{"formula": "CaMg2Cu2", "sg": "I4/mmm", "case": "Co dopant on a Cu site, 1 out of 10", "xc": "vdW-DF-cx", "D(E) averaged from about 0.4 eV below to about 0.4 eV above EF [states/eV per atom]": 0.513}
{"formula": "CuInS2", "sg": "R3m", "case": "P dopant on a S site (next to 1 Cu and 3 In), 1 out of 14", "observed": "undoped CuInS2 (chalcopyrite, I-42d): band gap = 1.53 eV (single crystal, 300 K, spectroscopic ellipsometry)", "xc": "HSE06", "computed largest energy gap near the Fermi level [eV]": 0.443, "computed HOMO-LUMO gap [eV]": 0.000}
{"formula": "Zr2Ni4GaSb", "sg": "P-3m1", "xc": "PBEsol", "D(E) averaged from about 0.4 eV below to about 0.4 eV above EF [states/eV per atom]": 0.559}
{"formula": "ordered CoIn0.2Al0.8", "sg": "P4/mmm", "xc": "PET-OMat-S (machine-learned potential)", "lowest Γ-point phonon frequency excluding acoustic modes (imaginary reported as negative) [cm^-1]": 84.41}
{"formula": "SrZrO3", "sg": "C2/c", "case": "(001) surface, 11.1 Å film", "xc": "r²SCAN", "computed energy gap [eV]": 3.9}
{"formula": "ordered GaAs0.5Sb0.5", "sg": "P21", "case": "neutral Ga-site vacancy (next to 3 As, 2 Ga and 1 Sb), supercell size: 32 atoms", "xc": "HSE06", "D(E) averaged from about 0.4 eV below to about 0.4 eV above EF [states/eV per atom]": 0.327}
{"formula": "RbMgCrBr6", "sg": "P312", "case": "(11-20) surface, 6.6 Å film", "xc": "PBEsol", "computed energy gap [eV]": 0.7}
{"formula": "Sc2RuCo", "sg": "P4/mmm", "case": "(110) surface, 11.1 Å film", "xc": "PET-OMat-S (machine-learned potential)", "E_surf [J m-2]": 1.7}
{"formula": "Ni6SiSb", "sg": "P4/mmm", "xc": "PBEsol", "D(E) averaged from about 0.4 eV below to about 0.4 eV above EF [states/eV per atom]": 0.633}
{"formula": "CrPt6Cu", "sg": "Fm-3m", "case": "neutral Cr on the Cu site, supercell size: 32 atoms", "xc": "AM05", "remark": "doubtful", "total spin magnetic moment of the cell [μ_B]": 11.78}
{"formula": "ordered Zr0.5Ti0.5Te0.75SeS0.25", "sg": "Pm", "xc": "r²SCAN+rVV10", "remark": "doubtful: it includes the strain energy of another functional's geometry", "formation energy referenced to the P2/m phases of ZrTiSe2S2 and ZrTiTe2Se2 [meV per atom]": 11.29}
{"formula": "BiSb3Te3", "sg": "C2/m", "xc": "r²SCAN+D3(BJ)", "cell parameter a [Å]": 7.512, "b lattice parameter [Å]": 4.338, "unit-cell parameter c [Å]": 28.33}
{"formula": "CrMo2Co5", "sg": "Cmmm", "xc": "optB88-vdW", "magnetic moment [μ_B/atom]": 0.1}
{"formula": "In4Ga4SSe7", "sg": "P1", "case": "neutral Ga vacancy (site 1 of 4), 32-atom cell", "xc": "HSE06+D3(BJ)", "computed largest energy gap near the Fermi level [eV]": 1.152, "computed HOMO-LUMO gap [eV]": 0.000}
{"formula": "MnPt3O8", "sg": "R-3m", "case": "two-dimensional crystal, 2-layer-thick film", "xc": "HSE06", "remark": "not the ground state", "magnetic moment [μ_B/atom]": 0.2}
{"formula": "(010) BaAuSbTe3 surface", "sg": "P21/m", "case": "film thickness 6.7 Å", "xc": "HSEsol", "computed minimum direct energy gap [eV]": 1.156}
{"formula": "ZrSnS2Se2", "sg": "Cm", "xc": "r²SCAN", "computed largest energy gap near the Fermi level [eV]": 0.233, "computed HOMO-LUMO gap [eV]": 0.233}
{"formula": "Al6As5Sb", "sg": "Pmm2", "case": "Zn dopant on an Al site (site 1 of 4), 1 out of 12", "xc": "PBEsol+D3(BJ)", "computed largest energy gap near the Fermi level [eV]": 0.617, "computed HOMO-LUMO gap [eV]": 0.000}
{"formula": "(100) MoSn5 surface", "sg": "I4/mcm", "case": "film thickness 7.1 Å", "xc": "r²SCAN", "E_surf [J m-2]": 0.7}
{"formula": "In2Al2N3P", "sg": "Cmm2", "xc": "HSE06", "computed energy gap [eV]": 0.3}
{"formula": "Ag2SnSe3", "sg": "Imm2", "xc": "PET-OMat-S (machine-learned potential)", "volume [Å3/atom]": 29}
{"formula": "(110) Heusler MnRh2Al surface", "case": "film thickness 8.4 Å", "xc": "MVS", "magnetic moment [μ_B/atom]": 1.2}
{"formula": "MoTe2", "sg": "P-6m2", "observed": "MoTe2 (phase not stated): band gap = 1.0 eV (approximate)", "xc": "HSE06", "computed energy gap [eV]": 1.4}
{"formula": "Be12Pd", "sg": "I4/mmm", "xc": "PBEsol", "D(E) averaged from about 0.4 eV below to about 0.4 eV above EF [states/eV per atom]": 0.159}